Within DFT (LDA), Mo$_{4}$WAl (C2/m) (+2% biaxial (001) strain at constant perpendicular cell length) is found to have a mean density of states in a window of roughly ±0.2 eV centred on E$_{F}$ of 0.606 states/eV per atom.
Within HSE12s, InAlPSb (P2$_{1}$/m) (biaxial ε$_{∥}$ = +2%, (001) plane) is found to have a volume of 23.2 Å³/atom.
Within DFT (r2SCAN), BaIr (Cmcm) is found to have a D$_{calc}$ of 8.838 g cm⁻³, a mean NN distance of 2.795 Å, a unit-cell parameter a of 4.982 Å, a unit-cell parameter b of 10.79 Å, a lattice parameter c of 4.608 Å and a minimum nearest-neighbour distance for Ir of 2.422 Å.
Ag$_{3}$TiF$_{7}$ (R3m) was studied in DFT-PBEsol, where its volume equals 13.0 Å³/atom.
Within rVV10, C32H34N2O2S2 (P-1) (at 3 GPa) is found to have a volume of 7.8 Å³/atom. In experiments on C32H34N2O2S2 (P-1) at ambient pressure, the volume is 9.44 Å³/atom (173 K, diffraction).
NaPtO$_{6}$I (P312) was studied in DFT-PBEsol, where its compression modulus equals 63 GPa.
AgInAl$_{5}$ (P4/mmm) was studied in hybrid DFT (HSE06), where its theoretical band-gap energy equals 0.00 eV.
Within DD-RSH-CAM, Na$_{2}$InBiBr$_{6}$ (R3) is found to have a theoretical lowest direct band-gap energy E$_{dir}$ of 3.247 eV.
Within PBEsol+DMFT, Ni$_{9}$InSn$_{2}$ (P4/mmm) is found to have a maximum dynamically screened moment of a d shell in the paramagnetic state of 0.174 μB, a largest instantaneous d-shell moment m$_{inst}$ of 1.001 μB and a quasiparticle mass renormalization of 1.669.
Within BEEF-vdW, Mn2IrCo2PdGa2 (P4mm) is found to have a mean density of states in a window of roughly ±0.4 eV centred on E$_{F}$ of 0.459 states/eV per atom, a spin polarization near the Fermi level of 27.15 % and a maximum local spin moment of 3.493 μB.
Within DFT (LDA), 1T-tantalum(IV) selenide is found to have a compression modulus of 59 GPa. When TaSe2 (phase not stated) is measured, the bulk modulus is 44 GPa.
Within r2SCAN+D3(BJ), XeC$_{2}$O$_{4}$F$_{2}$ (C2/m) (remark: doubtful) is found to have a harmonic mean of the directional hole effective masses of 4.257 mₑ.
BaAg$_{2}$VTeS$_{2}$Se (P1) was studied in DFT-PBEsol, where its net magnetic moment μ equals 0.12 μB per atom.
C12H8N2Se4 (P-1) was studied in DFT (LDA), where its harmonic mean of the directional hole effective masses equals 1.528 mₑ.
Sn$_{2}$Ge$_{2}$SSe$_{3}$ (I4/mmm) (at 4 gigapascals) was studied in SCAN, where its theoretical band-gap energy equals 0.00 eV.
Within hybrid DFT (HSE06), MoRu$_{8}$ (I4/mmm) is found to have a volume of 13.5 Å³/atom.
MgZn$_{2}$O$_{3}$ (P3m1) (+2.4% [11$\bar{2}$0] uniaxial strain) was studied in SevenNet-l3i5+D3(BJ) (machine-learned potential), where its E$_{strain}$ equals 2.288 meV/atom and its σ$_{uniaxial}$ (tensile > 0) equals 2.527 GPa.
Within B3LYP, β-indium(II) selenide (strained +1.12% in shear between [11$\bar{2}$0] and [1$\bar{1}$00]) is found to have a theoretical lowest direct band-gap energy E$_{dir}$ of 1.532 eV. In the lab, InSe (P63/mmc) shows a band gap of 1.34 eV (as the energy of the lowest free exciton, at 17 K, by optical absorption, on a single crystal).
Within DFT-PBEsol, lithium aluminum disulfide (R$\bar{3}$m) (remark: without LO-TO splitting) is found to have a top zone-centre optical mode of 608 cm^-1.
Within SevenNet-0 (machine-learned potential), Rb$_{2}$ZnGeSe$_{4}$ (P4/nbm) is found to have a ΔH$_{f}$ of -0.83 eV atom⁻¹.
Na2InGaTe4 (I-42m) was studied in hybrid DFT (HSE06), where its conduction-band effective mass equals 0.16 mₑ.
Ca$_{4}$CdSn$_{2}$ (R$\bar{3}$m) (at 2 gigapascals) was studied in DFT (r2SCAN), where its volume equals 29.9 Å³/atom.
Co$_{3}$Sb (Pm$\bar{3}$m) was studied in revTPSS, where its mean density of states in a window of roughly ±0.2 eV centred on E$_{F}$ equals 0.876 states/eV per atom and its Fermi velocity averaged over the Fermi surface equals 1.520 10⁵ m/s.
KRuBi2O6 (R3) (-2.4% biaxial strain in the (0001) plane) was studied in DFT (r2SCAN), where its mean density of states in a window of roughly ±0.2 eV centred on E$_{F}$ equals 0.285 states/eV per atom, its spin polarization near the Fermi level equals -46.29 % and its maximum local spin moment equals 1.799 μB.